Simulation summary

Task: estimate the optB88-vdW result for Ag3AuCl4 (space group P-43m, No. 215).
Answer: hole mass (harmonic mean over directions) 0.761 m_e

Task: estimate the MS2 result for Mg2SSe (space group P-4m2, No. 115).
Answer: volume 24.3 Å³ per atom

Q: What does PBE give for MoN (space group P63/mmc, No. 194) (+1.5% (0001) biaxial strain)?
A: The strain normal to the (0001) plane is -0.810 %.

Task: estimate the HSE06 result for TiO2 (space group Pnma, No. 62).
Answer: calculated band gap 4.70 eV
In experiments on TiO2 (anatase, I41/amd), the band gap is 3.23 eV.

Task: estimate the PBEsol result for FePd (space group R-3m, No. 166).
Answer: magnetic moment 1.63 μB per atom
As measured, Fe0.5Pd0.5 (alloy, Fm-3m) has a saturation moment per atom of 1.604 μB.

Q: What does PBEsol give for Mg4SnGeSi2N8 (space group P1, No. 1)?
A: The hole mass (harmonic mean over directions) is 1.691 m_e.

Q: What does LDA give for a sheet of CoCl2?
A: The largest spin moment on one atom is 2.381 μB.

Q: What does PBE give for PdPtTe2 (space group Pmmm, No. 47) (+3% [001] uniaxial strain)?
A: The calculated band gap is 0.00 eV.

Q: What does r²SCAN+rVV10 give for AuTeI (space group P21/c, No. 14) (+3% (010) biaxial strain)?
A: The calculated band gap is 1.06 eV.
In experiments on unstrained AuTeI (P21/c), the optical gap is 0.9 eV (approximate value, spectral reflectance).

Task: estimate the PET-OMat-S (machine-learned potential) result for BSb (space group I4/mmm, No. 139).
Answer: volume 15.6 Å³ per atom

Task: estimate the r²SCAN+rVV10 result for HfSSe (space group P3m1, No. 156).
Answer: volume 23.7 Å³ per atom

Task: estimate the PBE result for Ba2ZrTiO6 (space group P4/mmm, No. 123) (at p = 10 GPa).
Answer: volume 13.4 Å³ per atom

Task: estimate the PBEsol result for Cs3BrI2 (space group P4/mmm, No. 123).
Answer: formation energy -1.78 eV per atom

Task: estimate the PET-OMat-S (machine-learned potential) result for Hf2ZrTi2N5 (space group Cm, No. 8) (+2.4% (010) biaxial strain).
Answer: energy relative to the unstrained cell 19.40 meV/atom and mean in-plane stress, positive in tension 10.99 GPa

Q: What does PBE give for IrCo3Si4 (space group R3) (+3% shear strain between [0001] and [1-100])?
A: The energy relative to the unstrained cell is 3.119 meV/atom and the shear stress is 2.909 GPa.

Q: What does PBE give for ErCr2Ga3 (space group Cmcm, No. 63)?
A: The volume is 17.1 Å³ per atom.

Q: What does PBE give for CaZnPI (space group R3m, No. 160)?
A: The density is 3.755 g/cm³, the mean distance to the nearest neighbour is 2.726 Å, the lattice constant a is 4.097 Å, the lattice constant c is 24.03 Å and the mean distance from the P site to its 6 nearest neighbours is 2.707 Å.

Task: estimate the HSE06@PBE result for GeSiC2 (space group P63mc) (on the lattice of SnSiC2).
Answer: calculated band gap 2.87 eV

Q: What does PBEsol give for HfCr3N4 (space group Pm-3m, No. 221) (remark: not the ground state; without LO-TO splitting)?
A: The highest zone-center phonon is 629 cm⁻¹.

Q: What does PBE give for YScInN3 (space group P3m1, No. 156)?
A: The lattice constant a is 3.357 Å, the lattice constant c is 8.045 Å, the density is 6.149 g/cm³, the mean distance to the nearest neighbour is 2.332 Å, the shortest distance from Y to its first shell of neighbours is 2.388 Å and the longest distance from Y to its first shell of neighbours is 2.397 Å.

Task: estimate the MACE-MPA-0 (machine-learned potential) result for KZnLaH6 (space group P3m1, No. 156).
Answer: bulk modulus 47 GPa

Q: What does PBE give for a sheet of WSe2?
A: The lowest optical phonon at the zone centre (negative if imaginary) is 168.4 cm⁻¹.

Task: estimate the PBE+SOC result for a sheet of NiSe (biaxial strain ε_∥ = +1%).
Answer: density of states within about 0.2 eV of the Fermi level 1.233 states/eV per atom

Task: estimate the PBEsol result for W3MoN4 (space group P3m1, No. 156).
Answer: density of states within about 0.2 eV of the Fermi level 0.658 states/eV per atom

Q: What does MACE-MPA-0 (machine-learned potential) give for full-Heusler Co2ZrGa?
A: The bulk modulus is 176 GPa.

Q: What does RPBE give for FePtPdNi (space group Pmmm)?
A: The magnetic moment is 1.17 μB per atom.

Q: What does PBE give for SiGe (space group P2/c, No. 13) (+1.5% (001) biaxial strain)?
A: The longest distance from Si to its first shell of neighbours is 2.814 Å and the strain normal to the (001) plane is -0.639 %.

Q: What does PBE give for GeSiO4 (space group C2221) (+2% uniaxial strain along [001], other dimensions held)?
A: The calculated band gap is 4.42 eV.

Task: estimate the r²SCAN0 result for rutile-type VF2.
Answer: magnetic moment 1.00 μB per atom

Q: What does r2SCAN give for Al (space group Fm-3m, No. 225)?
A: The elastic constant C44 is 49.50 GPa.
In experiments on it, the C44 is 28.5 GPa (cubic, single crystal, 298 K).

Task: estimate the PBEsol result for MgCd2Hg3Te6 (space group P3m1).
Answer: formation energy -0.33 eV per atom

Task: estimate the PBEsol result for BaSb2O6 (space group P-31m).
Answer: calculated smallest direct gap 3.178 eV